Computed values

1. zinc metasilicate (#155): HSE06@PBE calculated energy gap 5.27 eV
2. Ga₂Al₂N₃As (#156), -2% uniaxial strain along [11-20]: r2SCAN+rVV10 calculated energy gap 0.00 eV
3. Zr₃Se₂S₄ (#2), +1% biaxial strain in the (001) plane: PBE+D3(BJ) calculated energy gap 0.44 eV
4. Hf₂GeSiO₈ (#35), +5.4% shear strain between [001] and [100]: HSE06@PBE calculated energy gap 4.66 eV
5. Ga₂PAs (#8): PBE calculated energy gap 1.12 eV [measured: GaP0.5As0.5 (alloy, F-43m): band gap = 2.05 eV]
6. HfPd5 (F-43m): r2SCAN calculated energy gap 0.00 eV
7. tetragonal PbTiO3 (P4mm), -1.2% biaxial strain in the (110) plane: HSE06 calculated energy gap 3.16 eV
8. Cr2OTeCl2 (Pmm2): rev-vdW-DF2 calculated energy gap 0.00 eV
9. Na₂CuClBr₂ (#156): GW (G0W0@PBE) calculated energy gap 2.73 eV
10. AlB2-type HfB2 (P6/mmm), +3% uniaxial strain along [0001], other dimensions held: PBEsol calculated energy gap 0.00 eV [measured: unstrained HfB2 (P6/mmm): band gap = 0 eV (a metal, no gap)]
11. Pb₂BiNbO₆ (#25): vdW-DF-cx calculated energy gap 1.32 eV
12. ReSTe (#164): vdW-DF calculated energy gap 0.00 eV
13. scandium orthotantalate (#115): GW (G0W0@PBE) calculated energy gap 3.81 eV
14. SrCo₂P₂ (#139), +1.6% uniaxial strain along [001]: PBEsol calculated energy gap 0.00 eV
15. Na4Cl3Br (I4/mmm), +1.5% biaxial strain in the (100) plane, other dimensions held: PBEsol+D3(BJ) calculated energy gap 4.42 eV
16. MgZn₃O₄ (#38), -2.4% uniaxial strain along [010], other dimensions held: PBEsol calculated energy gap 1.15 eV [measured: MgZn3O4 (alloy, P63mc): band gap = 3.83 eV (film, optical absorption)]
17. Ag₆Al₅InO₁₂ (#162): PBE calculated energy gap 1.39 eV
18. CuSbS2 (Pnma), +1% uniaxial strain along [001], other dimensions held: HSE06 calculated energy gap 1.57 eV [measured: CuSbS2 (Pnma): optical gap = 1.5 eV (surface oxidised to antimony oxide, optical measurements)]
19. wolframite InTaO4 (P2/c): PBE calculated energy gap 3.50 eV
20. RbBiO3 (Pm-3m), -2.4% uniaxial strain along [110]: vdW-DF-cx calculated energy gap 0.00 eV
21. MoRh₉ (#187): PBEsol calculated energy gap 0.00 eV
22. Al₂PAs (#156): r2SCAN+rVV10 calculated energy gap 1.63 eV
23. KY₂CuS₄ (#63): r2SCAN+rVV10 calculated energy gap 1.14 eV
24. ScB₇N₈ (#8): GFN1-xTB (tight binding) calculated energy gap 0.50 eV
25. BaFe₂SnO₆ (#146): SCAN calculated energy gap 1.34 eV
26. titanium orthosilicate (#65), +1.5% biaxial strain in the (001) plane: GW (G0W0@PBE) calculated energy gap 2.77 eV
27. LiNbO3-type lithium metatantalate, +1.5% uniaxial strain along [11-20]: HSE06@PBE calculated energy gap 5.58 eV [measured: unstrained LiTaO3 (R3c): band gap = 4.8 eV (powder, UV-vis diffuse reflectance)]
28. TiMo2PtS8 (P3m1), +2% biaxial strain in the (0001) plane: PBE+D3(BJ) calculated energy gap 0.00 eV
29. Cd₂ZnS₃ (#156): MS2 calculated energy gap 1.47 eV
30. Lu₃GaN₄ (#221): HSE06 calculated energy gap 0.00 eV
31. stage-2 LiC₁₂, +2.4% uniaxial strain along [1-100]: LDA calculated energy gap 0.00 eV [measured: unstrained LiC12 (P6/mmm): band gap = 0 eV (a metal, no gap)]
32. Mg2CdZnO4 (P3m1), P3m1 order with 20% unlike pairs: PBE calculated energy gap 0.82 eV